DFT results

Calculations on SnGeSi4N8 (No. 6) with PET-OMAD-S (machine-learned potential) (remark: without LO-TO splitting) yield a highest-frequency Γ mode without LO–TO splitting of 1039 cm^-1.
With HSE06@PBE, we obtain for sodium yttrium sulfide (NaYS2) (No. 166) a calculated bandgap energy of 3.33 eV. In the lab, NaYS2 (R-3m) shows a band gap of 4.01 eV (doped, band edge in photoluminescence excitation).
Calculations on IrCu (No. 187) with PET-OMat-S (machine-learned potential) yield an E_form of 0.11 eV atom⁻¹.
With SevenNet-0 (machine-learned potential), we obtain for Fe2Co3Pd3 (No. 166) an elastic modulus C44 of 28.34 GPa.